Simulation summary

PtF4 (space group Fdd2) | r2SCAN+rVV10//rev-vdW-DF2 (remark: not checked against measurements; has imaginary modes) | formation energy: -1.5 eV per atom [expt.: formation enthalpy -681.2 kJ/mol (at 298 K, by solution calorimetry)]
NbCl4 (space group C2/m) | optB88-vdW//rev-vdW-DF2 (remark: not checked against measurements) | formation energy: -1.6 eV per atom [expt.: formation enthalpy -694.5 kJ/mol (298 K)]
antifluorite Ir2P | r2SCAN+rVV10//rev-vdW-DF2 (remark: not checked against measurements) | formation energy (from solid Ir and black phosphorus): -0.5 eV per atom
alpha-Pt2Si | rev-vdW-DF2 | formation energy: -0.7 eV per atom [expt.: formation enthalpy -213.4 kJ/mol]
Ni2P (space group P-62m) | RPBE//rev-vdW-DF2 (remark: not checked against measurements) | formation energy (from solid Ni and black phosphorus): -0.5 eV per atom
B1 HfC | RPBE//rev-vdW-DF2 (remark: not checked against measurements) | formation energy: -0.9 eV per atom [expt.: formation enthalpy -1.134 eV/atom]
NiAs-type VP | rev-vdW-DF2 (remark: not checked against measurements) | formation energy (from solid V and black phosphorus): -0.9 eV per atom
ReO3-type TiF3 | r2SCAN+rVV10//rev-vdW-DF2 (remark: not checked against measurements; open d shells are described poorly without a U) | formation energy: -3.7 eV per atom [expt.: TiF3 (R-3c): formation enthalpy -1436.2 kJ/mol (298 K)]
CuO (space group P42/mmc) | RPBE//rev-vdW-DF2 (remark: not checked against measurements; open d shells are described poorly without a U) | formation energy: -0.4 eV per atom [expt.: CuO (tenorite, C2/c): formation enthalpy -157.3 kJ/mol, or -0.8152 eV/atom (298 K)]
Rh2Si (space group Pnma) | r2SCAN+rVV10//rev-vdW-DF2 | formation energy: -0.8 eV per atom
C14 TiZn2 (space group P63/mmc) | r2SCAN+rVV10//rev-vdW-DF2 (remark: not checked against measurements) | formation energy: -0.3 eV per atom
C40 TaSi2 (space group P6422) | r2SCAN+rVV10//rev-vdW-DF2 | formation energy: -0.5 eV per atom [expt.: formation enthalpy -119.2 kJ/mol (hexagonal)]
Ti7P4 (space group C2/m) | r2SCAN+rVV10//rev-vdW-DF2 (remark: not checked against measurements) | formation energy (from solid Ti and black phosphorus): -1.3 eV per atom
AlB2-type TiB2 (space group P6/mmm) | optB88-vdW//rev-vdW-DF2 (remark: not checked against measurements) | formation energy: -1.1 eV per atom [expt.: formation enthalpy -323.84 kJ/mol, or -1.1188 eV/atom (AlB2 type, 298 K)]
orthorhombic PdSi | RPBE//rev-vdW-DF2 (remark: counts from a falsely ferromagnetic state of an element) | formation energy: -0.5 eV per atom [expt.: formation enthalpy -54 kJ/mol]
Rh2Al5 (space group P63/mmc) | RPBE//rev-vdW-DF2 | formation energy: -0.7 eV per atom
C36 TaZn2 | optB88-vdW//rev-vdW-DF2 (remark: not checked against measurements) | formation energy: -0.1 eV per atom
MoBr2 (space group Cmce) | r2SCAN+rVV10//rev-vdW-DF2 (remark: not checked against measurements) | formation energy (from solid Mo and Br₂ gas): -1.0 eV per atom
W17O47 (space group P2/m) | rev-vdW-DF2 (remark: not checked against measurements; open d shells are described poorly without a U) | formation energy: -2.3 eV per atom
V8C7 (space group P4332) | optB88-vdW//rev-vdW-DF2 (remark: not checked against measurements) | formation energy: -0.6 eV per atom
AlB2-type VB2 (space group P6/mmm) | rev-vdW-DF2 (remark: not checked against measurements) | formation energy: -0.7 eV per atom [expt.: formation enthalpy -203.76 kJ/mol (298 K)]
Pd9Si2 (space group Pnma) | optB88-vdW//rev-vdW-DF2 (remark: counts from a falsely ferromagnetic state of an element) | formation energy: -0.4 eV per atom
HfBr4 (space group C2/c) | r2SCAN+rVV10//rev-vdW-DF2 (remark: not checked against measurements; has imaginary modes) | formation energy (from solid Hf and Br₂ gas): -1.8 eV per atom
A15 Nb3Al (space group Pm-3n) | RPBE//rev-vdW-DF2 | formation energy: -0.2 eV per atom [expt.: formation enthalpy -77 kJ/mol (powder, 298 K, Knudsen effusion vapour pressure)]